First-principles data

## Ge2NiCl6 (P-3)
rVV10 results
remark: doubtful
crystal density: 3.177 g/cm3
mean nearest-neighbour (NN) spacing: 2.460 Å

## orthorhombic ZnSnN2 (Pna21)
HSE06 hybrid DFT results
crystal density: 6.540 g/cm3
mean nearest-neighbour (NN) spacing: 2.052 Å
lattice parameter a: 5.847 Å
b lattice parameter: 6.741 Å
unit cell dimension c: 5.465 Å
average bond length from Sn to its 4 closest atoms: 2.058 Å
measured: ZnSnN2 (Pna21): a = 5.954 Å (film, synchrotron XRD, on the paper's own axes)

## Hf2ZrGeO8 (I-4)
r²SCAN+D3(BJ) results
volume: 11 Å3/atom

## La4S4TeSe (C2/m)
r²SCAN+D4+SOC results
conduction-band effective mass: 0.73 m_0